DFT results

r²SCAN with independent particles and r²SCAN's gap run on RbGeSiH (Pmn21) finished: electronic permittivity by independent particles = 7.94, spread of the onset of absorption between polarisations = 0.07 eV
r²SCAN+rVV10 run on RbInTe2 (I4/mcm) finished: density = 5.27 g/cm³, energy above competing phases = -85 meV/atom, cohesive energy = 3.02 eV/atom
r²SCAN+rVV10 run on RbNF6 (R-3) finished: highest vibration at Γ, without the longitudinal shift = 688 cm⁻¹, strongest Raman line between 120 and 400 cm⁻¹ = 355 cm⁻¹, scattering efficiency of the strongest Raman line between 120 and 400 cm⁻¹ = 151.0 10⁻⁹ per cm and steradian, scattering efficiency of all the Raman lines between 120 and 400 cm⁻¹, longitudinal ones aside = 151.0 10⁻⁹ per cm and steradian, share of the strongest Raman line between 120 and 400 cm⁻¹ in the spectrum's area = 38 %
r2SCAN run on SrCdGe2O6 (C2/m) finished: formation energy = -1.95 eV/atom
r²SCAN, from the optical spectrum run on BaMg3Zn2 (P6/mmm) finished: plasma energy of the free electrons = 5.16 eV
PBEsol run on Lu4ReTe2 (I4/mcm) finished: density = 10.29 g/cm³, states at Fermi level = 0.42 per eV per atom
r2SCAN run on Zr3Os (P4/mmm) finished: net magnetic moment = 0.00 μB/atom
r2SCAN run on LaSiH (Cmcm) finished: phonon-limited resistivity at 300 K = 34.2 μΩ cm
r²SCAN+rVV10 run on sodium hexafluorophosphate (P6_322) finished: volume = 15.0 Å³/atom; vs lab value: NaPF6 (Fm-3m): volume = 13.79 Å³/atom (diffraction)
r2SCAN run on sodium disulfide (Pmm2) finished: density = 1.69 g/cm³, cohesive energy = 2.90 eV/atom; vs lab value: NaS (α, Na2O2 type, P-62m): density = 2.01 g/cm³
PBEsol run on Nb2In7C (R-3m) finished: volume = 21.5 Å³/atom
vdW-DF3-opt2 run on TlI-type tin monosulfide finished: net magnetic moment = 0.00 μB/atom